Calculated properties

In the lab, RbZn4As3 (P4/mmm) shows a band gap of 0.58 eV (polycrystal, Arrhenius fit of intrinsic resistivity above 595 K). We ran HSE on hexagonal RbZn4As3 (space group P63/mmc) and found that its calculated band gap is 0.3 eV. Experimentally, Cu2O(SO4) (dolerophanite, C2/m) has a density of 4.171 g/cm³ (298 K, X-ray diffraction). When orthorhombic Cu2O(SO4) (space group Fddd) is calculated with r²SCAN, the mass density is 4.46 g/cc and the E_coh per atom is 4.18 eV/atom.